First-principles data

[DFT-PBEsol] B2 In1 Mn2 [Cmmm]: lowest optical phonon at the zone centre (negative if imaginary) = 95.22 cm⁻¹
[MS1] Al1 As1 La1 P1 [R3m]: energy of formation = -0.80 eV per atom
[rVV10] Ag1 Lu1 O2 Y1 [I4mm] (remark: doubtful: it includes the strain energy of another functional's geometry): energy of mixing from Y2AgO2 and Lu2AgO2 in the I4/mmm structure = 1.880 meV/atom
[DFT-r2SCAN] In1 S1 Tl1 [Cmcm], -1.6% biaxial strain in the (001) plane (remark: without LO-TO splitting): top optical phonon = 223 cm⁻¹
[PET-OMat-S (machine-learned potential)] Nb6WZn [I4/mmm] (remark: without LO-TO splitting): top optical phonon = 221 cm⁻¹
[DFT-PBEsol] Al1 Cd1 O1 Sb1 [Cm]: density of states within about 0.4 eV of the Fermi level = 0.178 states/eV per atom, highest zone-centre vibration of the computed cell = 693.3 cm⁻¹
[HISS] La6 N4 S1 Se1 [C2/m]: density of states within about 0.4 eV of the Fermi level = 0.191 states/eV per atom
[DFT-PBEsol] Nb5 Zr1 [Cmmm] (remark: without LO-TO splitting): top optical phonon = 183 cm⁻¹
[DFT-r2SCAN] Cd1 Cs2 F6 Na1 [Fm-3m], +2.4% biaxial strain in the (001) plane: density of states within about 0.2 eV of the Fermi level = 0.874 states/eV per atom, energy relative to the unstrained cell = 4.231 meV/atom, mean in-plane stress, positive in tension = 1.519 GPa
[r2SCAN0] O2 Sc1 [C2/m], +1.5% uniaxial strain along [100]: computed smallest direct gap = 6.530 eV
[PET-OMAD-S (machine-learned potential)] Al1 Ge1 W4 [I422], on the lattice of Ta4AlGe: lowest optical phonon at the zone centre (negative if imaginary) = 87.82 cm⁻¹
[DFT-HSE06] MnCoPtNi [Pmmm]: energy of formation = -0.50 eV per atom
[DFT-r2SCAN] Ba2 Br2 Mg1 S2 [I4/mmm]: volume = 29.4 Å³ per atom
[DFT-HSE06] Cs2 Li1 Na1 S2 [C2/m]: computed smallest direct gap = 3.093 eV
[PET-OMat-S (machine-learned potential)] ordered CdSe0.2Te0.8 [R3m]: lowest optical phonon at the zone centre (negative if imaginary) = 21.02 cm⁻¹, mean lattice thermal conductivity at 300 K = 3.986 W/(m K), lattice thermal conductivity across the c axis at 300 K = 4.129 W/(m K), mean lattice thermal conductivity at 300 K with a single isotope of each element = 4.038 W/(m K)
[PBEsol+D3] Ag2ZnSiS4 [Pmn21], +1% biaxial strain in the (001) plane: volume = 19.7 Å³ per atom
[DFT-PBEsol] Ga2 Ge3 In1 La3 Y3 [C2], +1.5% biaxial strain in the (001) plane (remark: without LO-TO splitting): top optical phonon = 186 cm⁻¹
[r2SCAN+rVV10] As2 Ge2 Te5 [P-3m1]: energy of formation = -0.01 eV per atom
[DFT-r2SCAN] NiAu4Ag [P4/mmm]: lattice constant a = 2.904 Å, lattice constant c = 11.58 Å, density = 16.23 g/cm³, mean distance to the nearest neighbour = 2.768 Å, shortest distance from Ni to its first shell of neighbours = 2.633 Å, longest distance from Ni to its first shell of neighbours = 2.904 Å
[PET-MAD-S 1.6+D3(BJ) (machine-learned potential)] As3 Nb3 P1 Sb2 Ta3 [C2]: lowest optical phonon at the zone centre (negative if imaginary) = 84.02 cm⁻¹
[DFT-HSE06] RbKCd2As2 [C2/m]: volume = 31.6 Å³ per atom
[DFT-PBEsol] Ag2 Ca1 Te2 [P-3m1]: computed band gap = 0.91 eV
[DFT-r2SCAN] Ba3Zr2PbO9 [P-3m1]: energy of formation = -3.04 eV per atom
[DFT-r2SCAN] delafossite CuAlO2 [R-3m] (remark: without LO-TO splitting): top optical phonon = 773 cm⁻¹ [experimental value: highest zone-centre phonon = 767.2 cm⁻¹ (rhombohedral delafossite, Raman spectroscopy)]
[DFT-r2SCAN] Pt2AsTe [P-6m2]: density = 12.36 g/cm³, mean distance to the nearest neighbour = 2.704 Å, lattice constant a = 4.053 Å, lattice constant c = 5.598 Å, mean distance from the Pt site to its 8 nearest neighbours = 2.745 Å
[DFT-r2SCAN] Hf1 In2 N4 Zn1 [Pm] (remark: without LO-TO splitting): top optical phonon = 678 cm⁻¹
[DFT (LDA)] Ag1 S1 Sc1 Se1 [Cm]: hole mass (harmonic mean over directions) = 0.300 m_e
[HSE12s] Bi1 Sc1 Se1 [I4/mmm] (remark: doubtful: the k-mesh, or the interpolation on it, may be too coarse): density of states within about 0.2 eV of the Fermi level = 0.050 states/eV per atom
[MACE-MPA-0 (machine-learned potential)] Bi3 Cs1 Mg1 Zn3 [Pmm2]: volume = 31.8 Å³ per atom
[DFT-r2SCAN] Zr2PdCu3Al2 [P3m1]: resistivity at 300 K = 28.5 μΩ cm
[r2SCAN+rVV10] YNi3Au2 [P6/mmm]: density of states within about 0.2 eV of the Fermi level = 0.867 states/eV per atom
[GW (G0W0 from PBE)] LaAuSO2 [P21], -3.6% biaxial strain in the (001) plane, other dimensions held: computed smallest direct gap = 2.848 eV